[Stillinger-Weber (force field)] CdZn5S3Se3 (space group Cm) (remark: without LO-TO splitting): maximum zone-center phonon frequency (no LO-TO splitting) = 443 cm-1
[PBE] NiAs-type PtSb, +2% biaxial strain parallel to (11-20), zero out-of-plane strain (remark: without LO-TO splitting): maximum zone-center phonon frequency (no LO-TO splitting) = 153 cm-1
[PET-MAD-S 1.6 (machine-learned potential)] CsSnI2Br perovskite (space group P4/mmm) (remark: without LO-TO splitting): maximum zone-center phonon frequency (no LO-TO splitting) = 56 cm-1
[PBE+D3(BJ)] InN (space group F-43m), (001) in-plane biaxial strain of -3% (remark: without LO-TO splitting): maximum zone-center phonon frequency (no LO-TO splitting) = 486 cm-1 [experiment: InN (F-43m): highest zone-centre phonon 457 cm⁻¹ (film, Raman scattering)]
[PBE+D3] Mg2ZnO3 (space group P-3m1), -3% uniaxial strain along [0001] (remark: without LO-TO splitting): maximum zone-center phonon frequency (no LO-TO splitting) = 618 cm-1
[LDA] ThCr2Si2-type YIr2Si2 (remark: without LO-TO splitting): maximum zone-center phonon frequency (no LO-TO splitting) = 506 cm-1
[PET-OMAD-S (machine-learned potential)] Pt6SbP (space group I4mm) (remark: without LO-TO splitting): maximum zone-center phonon frequency (no LO-TO splitting) = 261 cm-1
[r2SCAN] LaCuOTe (space group P4/nmm) (remark: without LO-TO splitting): maximum zone-center phonon frequency (no LO-TO splitting) = 411 cm-1
[LDA] 2H-WSe2, under 2 GPa (remark: without LO-TO splitting): maximum zone-center phonon frequency (no LO-TO splitting) = 310 cm-1 [experiment: WSe2 (P63/mmc) at ambient pressure: highest zone-centre phonon 310 cm⁻¹ (resonant Raman scattering)]
[r2SCAN] zinc-blende CdTe (remark: without LO-TO splitting): maximum zone-center phonon frequency (no LO-TO splitting) = 137 cm-1 [experiment: highest zone-centre phonon 141 cm⁻¹ (Raman scattering)]
[MACE-MPA-0+D3(BJ) (machine-learned potential)] BiSb3Si4O14 (space group R-3m) (remark: without LO-TO splitting): maximum zone-center phonon frequency (no LO-TO splitting) = 701 cm-1
[PBEsol] Zn2SbI (space group P-6m2) (remark: without LO-TO splitting): maximum zone-center phonon frequency (no LO-TO splitting) = 142 cm-1
[PBE] Ti2SiGe (space group Pmmm) (remark: without LO-TO splitting): maximum zone-center phonon frequency (no LO-TO splitting) = 354 cm-1
[SevenNet-l3i5 (machine-learned potential)] Hf2TiN2O (space group I4/mmm) (remark: without LO-TO splitting): maximum zone-center phonon frequency (no LO-TO splitting) = 525 cm-1
[r2SCAN] Tc2Al (space group I4/mmm), -2.25% [001] uniaxial strain (remark: without LO-TO splitting): maximum zone-center phonon frequency (no LO-TO splitting) = 357 cm-1
[PBEsol] AlCu (space group P-6m2), -1% [1-100] uniaxial strain (remark: without LO-TO splitting): maximum zone-center phonon frequency (no LO-TO splitting) = 336 cm-1